Computed values

HfNbTi2O8 (space group Pmmm, #47)
functional: r2SCAN
unit-cell parameter a: 3.063 Å
b: 6.620 Å
unit-cell parameter c: 6.713 Å
D_calc: 6.040 g/cm³
average distance from each atom to its closest neighbor: 2.002 Å
distance from oxygen to the closest atom in its first coordination shell: 1.965 Å

Rb2CdSeSO6 (space group R-3m, #166)
functional: r2SCAN
formation energy: -1.52 eV atom⁻¹

CrS2, ultrathin sheet
functional: PBE
magnetic moment per atom: 0.68 μB per atom

NaLaHf2O6 (space group I-42m, #121)
functional: PBE
hole effective mass m_h* harmonically averaged over directions: 1.257 m_0

LaNbO4 (space group P-4m2, #115)
functional: PBE
hole effective mass m_h* harmonically averaged over directions: 4.127 m_0

Ge5SiN8 (space group R-3m, #166)
functional: PBE
conduction-band effective mass: 0.32 m_0

Pb6HgZnSe8 (space group P2/m, #10)
functional: HSE06@PBE
computed energy band gap: 1.24 eV

YNbO4 (space group P-4m2)
functional: HSE06
computed direct gap E_g,dir: 3.464 eV
measured: YNbO4 (C2/c): band gap 4.4 eV (transmittance)

Sn4S2SeTe (space group C2/m, #12), ε_biax = +0.5% in the (100) plane
functional: r2SCAN
unit-cell parameter a: 14.02 Å
b: 4.271 Å
unit-cell parameter c: 7.359 Å
D_calc: 5.699 g/cm³
average distance from each atom to its closest neighbor: 2.932 Å
distance from tellurium to the closest atom in its first coordination shell: 3.097 Å

TaPtS4 (space group P2/m, #10), at 1 GPa
functional: r²SCAN+D3(BJ)
d_max from Pt to its first coordination shell: 2.420 Å
relative volume change: -2.591 %

MoAl2 (space group I4_1/amd, #141), at 6 GPa
functional: r²SCAN+rVV10
remark: doubtful: the average over energy may be far from the value at the Fermi level itself, and can even change the other way
mean density of states in a window of roughly ±0.4 eV centred on E_F: 0.666 states/eV per atom

Sr2MnFeO6 (space group P4/mmm, #123), ε_biax = -0.75% in the (001) plane
functional: PBEsol
computed energy band gap: 0.00 eV